rock-salt ScN in Fm-3m by r2SCAN meta-GGA -> calculated band gap Eg 0.3 eV; vs experiment: band gap = 0.9 eV
LaScO3 in I4/mcm, at 7.5 GPa by DFT (PBE) -> calculated band gap Eg 3.3 eV; vs experiment: LaScO3 (Pnma) at ambient pressure: band gap = 6.0 eV (onset of optical conductivity)
SrCeAlO4 in I4mm by LDA+U -> calculated band gap Eg 0.0 eV
Hf1 S4 Sn1 in P-3m1 by optB88-vdW -> calculated band gap Eg 0.9 eV
Mg3 S1 Se1 Te1 in P3m1, at 2 GPa by HSE03 -> calculated band gap Eg 2.1 eV
Ba1 Hf2 O6 Sr1 in P4/mmm by PBE0@PBE -> calculated band gap Eg 6.2 eV
Bi1 Ge1 Sb3 Te7 in P3m1 by DFT-LDA -> calculated band gap Eg 0.2 eV
AlNbAs2I2, sheet by PBE+SOC -> calculated band gap Eg 0.2 eV
Sr2SnRuO6 in I4/m by r2SCAN meta-GGA -> calculated band gap Eg 0.3 eV
21R-SiC, (0001) biaxial strain, ε∥ = +1.6%, ε⊥ = 0 by DFT (PBEsol) -> calculated band gap Eg 1.7 eV; vs experiment: unstrained SiC (21R, R3m): band gap = 2.86 eV (exciton energy gap, at 4.2 or 6 K)
Hg1 Mg1 O2 in P3m1 by AM05 -> calculated band gap Eg 0.0 eV
AgBiS2 in P3m1 by rev-vdW-DF2 -> calculated band gap Eg 1.3 eV; vs experiment: AgBiS2 (phase not stated): band gap = 0.9 eV (reflectivity)
cubic PbTiO3 by DFT (PBEsol) -> calculated band gap Eg 1.6 eV
B1 AgCl by GW (G₀W₀@LDA) -> calculated band gap Eg 2.3 eV; vs experiment: band gap = 3.2 eV (298 K)
CuPb4Se4S4 in R3m, +2.4% biaxial strain in the (0001) plane, other dimensions held by DFT (PBE) -> calculated band gap Eg 0.0 eV
Hf1 O9 Pb3 Ti2 in Cm by HSE06 hybrid DFT -> calculated band gap Eg 3.4 eV
Al4SbPS3 in P-6m2, at 2 GPa by r2SCAN+D4 -> calculated band gap Eg 0.0 eV
CdGeCl6, sheet by HSE06 hybrid DFT -> calculated band gap Eg 4.1 eV
Cu1 Na1 O1 in Cmme, cell parameters taken from AgCuO by HSEsol -> calculated band gap Eg 2.8 eV
anatase HfO2 by GW (G₀W₀@PBE) -> calculated band gap Eg 6.4 eV; vs experiment: HfO2 (phase not stated): band gap = 5.65 eV (300 K)
O3 W1 in P4/nmm by HSE06@PBE -> calculated band gap Eg 2.2 eV; vs experiment: O3 W1 (P21/c): band gap = 2.7 eV
Na3ScF2Cl4 in I4/mmm by HSE03 -> calculated band gap Eg 5.5 eV
TaCo3 in Pm-3m, on the lattice of TaRu3 by DFT (PBE) -> calculated band gap Eg 0.0 eV
Ga1 In1 S2 in R3m, cell parameters taken from InGaSe2 by HSE06@PBE -> calculated band gap Eg 1.0 eV